DFT results

At the MACE-MPA-0 (machine-learned potential) level, the (110) face of tetragonal CoCr (space group P4/mmm) (5.2 Å film) shows a surface formation energy of 2.74 J/m^2. According to WC, In2Ga2P3As (space group Amm2) has an atomic volume of 23.5 Å³ per atom. According to GGA-PBE, monoclinic AgAlSSe (space group Cc) has an average bond length from Ag to its 4 closest atoms of 2.627 Å. According to optB86b-vdW, the (110) surface of NbWC2 (space group P4/mmm) (8.8 Å film) (remark: doubtful: it includes the strain energy of another functional's geometry) has a surface formation energy of 1.58 J/m^2. At the GGA-PBEsol level, monoclinic AuCdP3 (space group C2/m) shows a ΔHf of -0.04 eV per atom. At the rev-vdW-DF2 level, the (110) face of orthorhombic HfS4Sn (space group Imma) (7.7 Å film) shows an IP of 6.37 eV. At the GGA-PBEsol level, the (101) face of tetragonal SeTl (space group I4/mcm) (10.3 Å film) shows a conduction band minimum below the vacuum level of 4.41 eV. According to optB88-vdW, Cd3SeTe2 (space group C2) has a DOS near EF (about ±0.4 eV) of 0.088 states/eV per atom. According to LDA, a free-standing 2D crystal of rhombohedral Bi2Se3 (2 layers) has a conduction band minimum below the vacuum level of 5.25 eV. According to GGA-PBEsol, a neutral Pb-on-Si antisite in a sheet of Pb3SiC2 (24-atom cell, from the pure elements) has a defect formation enthalpy ΔHf of 1.27 eV. According to PBE+D3(BJ), monoclinic AsGe5P5Si (space group Cm) (remark: doubtful) has an average electron effective mass of 0.35 m₀. At the rigid-ion Morse (force field) level, rhombohedral AlO3Sc (space group R3m) shows an atomic volume of 10.3 Å³ per atom. Experiment gives AlO3Sc (Pnma) a volume of 9.30 Å³/atom (283 K, diffraction). According to GGA-PBEsol, the (101) face of tetragonal Cu2GeSe4 (space group I-42m) (4.8 Å film) has an average nearest-neighbor distance of 2.290 Å, a separation of the film's two opposite outermost atomic planes of 3.783 Å and a separation of the closest pair of atoms of 2.270 Å. At the GGA-PBE level, the neutral Vac_C defect in cubic CSi7 (space group P-43m) (32-atom cell) shows an average outward movement of the atoms coordinating the defect site of 0.069 Å and a largest atomic shift in the host crystal of 0.069 Å. At the r²SCAN level, the (101) surface of Nb4CoSi (space group P4/mcc) (3.9 Å film) shows a DOS near EF (about ±0.2 eV) of 0.981 states/eV per atom. At the WC level, the Mo_Nb defect (3-fold site) in rhombohedral C3Nb2Ta2 (space group R3m) (1 in 8) (remark: doubtful: it includes the strain energy of another functional's geometry) shows a ΔE_sub of 0.76 eV. At the GGA-PBEsol level, As substituting for Si (site 1 of 4) in Ti2SiGe (space group Pm) (1 in 8) shows a DOS near EF (about ±0.4 eV) of 0.596 states/eV per atom. At the r²SCAN level, a neutral Sn vacancy (6-fold site) in Pt2Sn3 (space group P63/mmc) (30-atom cell, Pt-rich) (remark: doubtful: it includes the strain energy of another functional's geometry) shows a defect formation enthalpy ΔHf of 0.94 eV. At the PET-OMat-S (machine-learned potential) level, Lu2Fe3NiB4C2 (space group C222) shows a ΔHf of -0.43 eV per atom. At the RPBE level, rhombohedral Ge2MgO6Zn (space group R3) shows a calculated Eg of 3.11 eV. According to GGA-PBE, the (110) surface of NiIn4 (space group Ccce) (8.3 Å film) has an average nearest-neighbor distance of 2.547 Å, a separation of the film's two opposite outermost atomic planes of 5.972 Å and a separation of the closest pair of atoms of 2.535 Å. At the GGA-PBE level, luzonite-type InGa3P4 (space group P-43m) shows a bulk modulus K of 71 GPa. According to HSE06, the (11-20) face of rhombohedral Al2PSb (space group R3m) (8.2 Å film) has an IP of 5.54 eV. At the optB88-vdW level, the (001) surface of PtAs2 (space group C2/m) (11.0 Å film) shows a DOS near EF (about ±0.2 eV) of 0.423 states/eV per atom.